Formula  Space group  System  Functional  Remark  Result  experiment
IrIn₆  P4/mmm, No. 123  -  TM  doubtful  density of states within about 0.2 eV of the Fermi level 0.467 states/eV per atom  -
AgSc₂In  P4/mmm, No. 123  -  BEEF-vdW  -  density of states within about 0.2 eV of the Fermi level 1.157 states/eV per atom  -
ScHfIrAg  F-43m  -  BLYP+SOC  -  density of states within about 0.2 eV of the Fermi level 0.810 states/eV per atom; mean Fermi velocity 3.314 10⁵ m/s  -
hcp zinc metal  -  started as Cmcm  HISS  -  density of states within about 0.2 eV of the Fermi level 0.151 states/eV per atom; mean Fermi velocity 16.88 10⁵ m/s; energy relative to the hcp structure 0.00 meV/atom  -
La₂AgAu  R3m, No. 160  -  DFT-HSE06  -  density of states within about 0.2 eV of the Fermi level 1.111 states/eV per atom; mean Fermi velocity 2.211 10⁵ m/s  -
ScTiCu4ZnAl  P4/mmm  -  AM05  -  density of states within about 0.2 eV of the Fermi level 0.368 states/eV per atom  -
TiMoPtNi  Pmmm, No. 47  -  SCAN  -  density of states within about 0.2 eV of the Fermi level 0.663 states/eV per atom; mean Fermi velocity 4.177 10⁵ m/s  -
VRuPtAu  Pmmm, No. 47  +1.5% biaxial strain in the (100) plane  DFT-PBEsol  -  density of states within about 0.2 eV of the Fermi level 0.987 states/eV per atom; mean Fermi velocity 2.721 10⁵ m/s; spin polarisation near the Fermi level 47.56 %; largest spin moment on one atom 0.834 μB; energy relative to the unstrained cell 6.488 meV/atom; mean in-plane stress, positive in tension 4.674 GPa  -
TaAl3  P4/mmm  -  r2SCAN+rVV10  -  density of states within about 0.2 eV of the Fermi level 0.373 states/eV per atom; mean Fermi velocity 6.523 10⁵ m/s  -
TiZrNb₂Si₂  I4mm, No. 107  -  DFT-r2SCAN  -  density of states within about 0.2 eV of the Fermi level 0.478 states/eV per atom  -
TaCo₂Al  Fm-3m, No. 225  -0.75% uniaxial strain along [110]  DFT-HSE06  -  density of states within about 0.2 eV of the Fermi level 0.147 states/eV per atom; spin polarisation near the Fermi level 88.22 %; largest spin moment on one atom 1.371 μB; energy relative to the unstrained cell 0.782 meV/atom; uniaxial stress, positive in tension -2.513 GPa  unstrained TaCo2Al (Fm-3m): ordered moment 0.75 μB (for Co)
VNiSi  Imma, No. 74  on the lattice of NbNiSi  rev-vdW-DF2  -  density of states within about 0.2 eV of the Fermi level 0.942 states/eV per atom  -